Calculated properties

GW (G0W0@PBE) run on perovskite KZnF3 in Pm-3m, -2.25% uniaxial strain along [001], other dimensions held finished: calculated lowest direct band-gap energy E_dir = 9.138 eV
AM05 run on Mg1 O2 Sr1 in P4/mmm, tetragonal finished: calculated lowest direct band-gap energy E_dir = 1.942 eV
PBE run on CsYTi2O6 in P4/mmm, at 10 GPa finished: calculated lowest direct band-gap energy E_dir = 1.819 eV
LDA run on Bi3 K5 Sr2 in I4/mmm, tetragonal, constrained to the K5Sr2Sb3 lattice finished: calculated lowest direct band-gap energy E_dir = 0.185 eV
PBE run on Ba2CaMoO6 in Fm-3m, -3% biaxial strain in the (001) plane finished: calculated lowest direct band-gap energy E_dir = 2.211 eV
HSE06 run on Ga2Al4SbAs5 in P3m1 finished: calculated lowest direct band-gap energy E_dir = 0.735 eV
PBEsol run on Hg2 S1 Se3 Zn2 in Pm, monoclinic (remark: doubtful: the gap is so narrow that the bands may be crossed or inverted) finished: calculated lowest direct band-gap energy E_dir = 0.033 eV
PBE0@PBE run on Mo1 O6 W1 in P4cc, tetragonal, -1.5% (100) biaxial strain finished: calculated lowest direct band-gap energy E_dir = 3.077 eV
HSE06@PBE run on Sr2HfZrO6 in P4/mmm finished: calculated lowest direct band-gap energy E_dir = 5.690 eV
r2SCAN+rVV10 run on Hg1 Te2 Zn1 in P-4m2, tetragonal finished: calculated lowest direct band-gap energy E_dir = 0.341 eV
HSE06@PBE run on Ga1 In1 O3 in R-3, rhombohedral finished: calculated lowest direct band-gap energy E_dir = 3.474 eV [measured: Ga1 In1 O3 (β-Ga2O3 type, C2/m): band gap 3.3 eV (approximate)]
HSE06@PBE run on Ga1 In1 P2 in P3m1, trigonal, -1% axial strain in the [1-100] direction finished: calculated lowest direct band-gap energy E_dir = 1.275 eV [measured: unstrained Ga1 In1 P2 (alloy, F-43m): band gap 1.9 eV (295 K)]